{"compound": "cobalt bismuth oxide (CoBi2O6)", "space_group": "P-31m, no. 162", "system": "+2.4% uniaxial strain along [0001]", "method": "r2SCAN+rVV10", "magnetization M [μB/atom]": 0.34}
{"compound": "SiSn", "space_group": "Fmmm", "system": "+1.6% biaxial strain in the (010) plane", "method": "r²SCAN", "cell volume per atom [A^3/atom]": 29.0}
{"compound": "Mg2Zn4Se4STe", "space_group": "P1, no. 1", "method": "MVS", "theoretical electronic band gap [eV]": 3.23}
{"compound": "B1 SrO", "method": "GGA-PBEsol", "cell volume per atom [A^3/atom]": 16.8, "lab value": "volume 17.19 Å³/atom (298 K, diffraction)"}
{"compound": "ordered Li3As0.5Sb0.5", "space_group": "P-6m2, no. 187", "method": "TM", "cell volume per atom [A^3/atom]": 17.2}
{"compound": "Mg3BN3", "space_group": "P6_3/m, no. 176", "method": "WC", "effective mass of electrons [m_0]": 0.32}
{"compound": "FeN4", "space_group": "P-1", "system": "-3% biaxial strain in the (001) plane", "method": "r²SCAN", "maximum first-shell N–neighbour separation r_max [Å]": 1.478, "out-of-plane strain ε⊥ for the (001) orientation [%]": 1.688}
{"compound": "Pd2NiSn", "space_group": "Fm-3m", "system": "on the lattice of Pd2AgSn", "method": "v2-sregTM", "magnetization M [μB/atom]": 0.00}
{"compound": "SrMgAgBi", "space_group": "F-43m", "method": "DFT-LDA", "remark": "doubtful", "electronic density of states near the Fermi level (within about 0.2 eV) [states/eV per atom]": 0.127}
{"compound": "AlHCl", "space_group": "I4/mmm, no. 139", "system": "on the lattice of InHCl", "method": "DD-r2SCANH", "theoretical electronic band gap [eV]": 4.15}
{"compound": "intermetallic NbRhPtZn", "space_group": "I-4m2, no. 119", "method": "r²SCAN", "300 K lattice-scattering resistivity in the basal plane [μΩ cm]": 42.15, "phonon-limited electrical resistivity ρc at 300 K [μΩ cm]": 16.50, "total EPC strength λ": 0.221, "electronic mean free path at T = 300 K [nm]": 11.42}
{"compound": "intermetallic NiCuAl2", "space_group": "P3m1, no. 156", "method": "SevenNet-l3i5 (machine-learned potential)", "B0 [GPa]": 121}
{"compound": "L12 CrNi3", "system": "-2% uniaxial strain along [001]", "method": "WC", "theoretical electronic band gap [eV]": 0.00}
{"compound": "magnesium bismuth telluride (MgBi2Te4)", "space_group": "R-3m, no. 166", "system": "+3.6% shear strain between [0001] and [1-100]", "method": "DFT-LDA", "theoretical electronic band gap [eV]": 0.39}
{"compound": "chalcopyrite LiInS2", "space_group": "I-42d, no. 122", "method": "r²SCAN", "minimum optical phonon frequency ω_min at the Γ point (imaginary modes negative) [cm^-1]": 88.04}
{"compound": "intermetallic Ta3W2Mo", "space_group": "P2/m, no. 10", "method": "HISS", "theoretical electronic band gap [eV]": 0.00}
{"compound": "Mg2HgN2", "space_group": "I4/mmm", "method": "revTPSS", "electronic density of states near the Fermi level (within about 0.2 eV) [states/eV per atom]": 0.216}
{"compound": "intermetallic LaScNiCu", "space_group": "Amm2, no. 38", "method": "HSE", "electronic density of states near the Fermi level (within about 0.2 eV) [states/eV per atom]": 0.637}
{"compound": "intermetallic Nb4CoIr3", "space_group": "I4/mmm, no. 139", "method": "MACE-MPA-0 (machine-learned potential)", "VRH shear modulus G [GPa]": 83.14, "aggregate Young's modulus Y (VRH) [GPa]": 222.7, "maximum zone-centre vibrational frequency of the computational cell [cm^-1]": 234.1, "ΔH_mix relative to NbIr (P4/mmm) and NbCo (P4/mmm) [meV atom⁻¹]": 8.989, "ν_VRH": 0.339, "longitudinal sound velocity vl (polycrystalline) [km/s]": 5.072}
{"compound": "intermetallic YHf2Ir2", "space_group": "Fmmm, no. 69", "method": "optB88-vdW", "cell volume per atom [A^3/atom]": 21.7}
{"compound": "strontium iridium silicide (SrIr2Si2)", "space_group": "I4/mmm, no. 139", "method": "OFR2", "cell volume per atom [A^3/atom]": 17.6}
{"compound": "manganese platinum oxide (MnPt3O6)", "space_group": "Cmmm, no. 65", "method": "AM05", "remark": "not the ground state", "theoretical electronic band gap [eV]": 0.00}
{"compound": "BeO2", "space_group": "Pa-3", "system": "-1% biaxial strain in the (001) plane", "method": "r2SCAN+D3(BJ)-ATM", "cell volume per atom [A^3/atom]": 6.4}
{"compound": "SnPbCl2I2", "space_group": "P-1, no. 2", "method": "DFT-LDA", "effective mass of electrons [m_0]": 0.36}
{"compound": "Rb2Na2MgZn3As4", "space_group": "Fmm2", "system": "at 3 GPa", "method": "r²SCAN", "remark": "without LO-TO splitting", "maximum zone-center phonon frequency (no LO-TO splitting) [cm^-1]": 319}
{"compound": "intermetallic SrPt2GaAl", "space_group": "I-4m2, no. 119", "method": "GGA-PBEsol", "electron-phonon resistivity at 300 K [μΩ cm]": 12.0}
{"compound": "magnesium zinc sulfide (Mg2ZnS3)", "space_group": "P-3m1, no. 164", "method": "SCAN+rVV10", "ΔHf [eV/atom]": -1.37}
{"compound": "intermetallic MgCu5", "space_group": "Cmmm, no. 65", "system": "on the lattice of MgNi5", "method": "r²SCAN", "average nearest-neighbor distance ⟨dNN⟩ [Å]": 2.478, "average distance from the Cu site to its 12 nearest neighbors [Å]": 2.517}
{"compound": "tantalum niobium vanadium carbide (Ta4NbVC3)", "space_group": "P3m1, no. 156", "method": "HSE", "remark": "doubtful: the k-mesh, or the interpolation on it, may be too coarse", "electronic density of states near the Fermi level (within about 0.2 eV) [states/eV per atom]": 0.233}
{"compound": "MgSnPSb", "space_group": "I2_12_12_1, no. 24", "method": "r²SCAN", "remark": "without LO-TO splitting", "maximum zone-center phonon frequency (no LO-TO splitting) [cm^-1]": 324}
{"compound": "Ga2B4As3Sb3", "space_group": "P3m1, no. 156", "method": "MACE-MPA-0 (machine-learned potential)", "remark": "without LO-TO splitting", "maximum zone-center phonon frequency (no LO-TO splitting) [cm^-1]": 475}
{"compound": "intermetallic MgPd5", "space_group": "Cmmm, no. 65", "system": "at 4.5 GPa", "method": "EAM (force field)", "cell volume per atom [A^3/atom]": 15.2}